Crystal	Space group	Case	Functional	Remark	Result	expt.
CsSbF6(11-20) surface	R-3	11.3 Å thick film	HSE06@PBE	-	calculated band-gap energy 7.85 eV	-
cubic SnBaO3	-	-	PBE	-	mean atomic volume 14.7 Å³/atom	volume 13.87 Å³/atom (diffraction)
Zn4GeSi3N8	P-4	-	LDA	-	calculated largest spacing between adjacent energy levels near the Fermi level 3.153 eV; calculated energy gap between occupied and unoccupied states 3.153 eV	-
Ta2Mg4Se9	P-3c1	neutral Mg monovacancy (site 1 of 2), supercell of 30 atoms	WC	doubtful: the moment doesn't fit the electron count, so bands are partly filled on this k-mesh	net spin magnetic moment per cell 0.580 μB; maximum spin magnetic moment on a single atom 0.031 μB	-
AgCu2TeS3Cl	Cm	-	AM05	doubtful	conduction-band effective mass 0.40 m_e	-
alpha-Ga2O3	R-3c	-	HSE06@PBE	-	calculated band-gap energy 4.45 eV	band gap 5.1 eV (α, corundum)
SnPb4Se3Te2	Cm	substitutional Bi impurity at the Te site (site 2 of 2), 1 out of 6	LDA	-	calculated largest spacing between adjacent energy levels near the Fermi level 0.234 eV; calculated energy gap between occupied and unoccupied states 0.000 eV	-
GeTiO4(100) surface	P-421m	4.6 Å thick film	r2SCAN	-	electron affinity χ 4.97 eV	-
MoSSe	Pnma	atomically thin sheet, 3L	r2SCAN+D3(BJ)	-	mean nearest-neighbor separation 2.440 Å; thickness d from the bottommost to the topmost atom 16.26 Å; average spacing between neighboring layers 6.421 Å	-
Mg2H2O3	P-3m1	sheet, 1 layer	PBEsol+D3	-	electron affinity χ 1.01 eV	-
Ga2InAs3(110) surface	Cmc21	4.0 Å thick film	PBE+D3(BJ)	-	ionization energy 5.45 eV	-
ordered Sc0.75In0.25N(11-20) surface	R-3m	4.8 Å thick film	PBEsol	-	work function φ 3.70 eV	-
In2GaSbAs2	P3m1	Ge substituting for Ga (next to 3 As and 1 Sb), 1 in 6	PBE	doubtful	net spin magnetic moment per cell 0.096 μB; maximum spin magnetic moment on a single atom 0.011 μB	-
MnReS4	P-1	-	vdW-DF-C09	doubtful: it includes the strain energy of another functional's geometry	E_form -0.77 eV per atom	-
Co2LaGe	R-3m	neutral Ge monovacancy, supercell of 32 atoms	LDA	-	average outward displacement of the defect's nearest neighbors -0.155 Å; maximum host-atom displacement 0.184 Å	-
Ti2S2Se	P-3m1	-	PBEsol	doubtful	DOS near EF (about ±0.2 eV) 0.666 states/eV per atom	-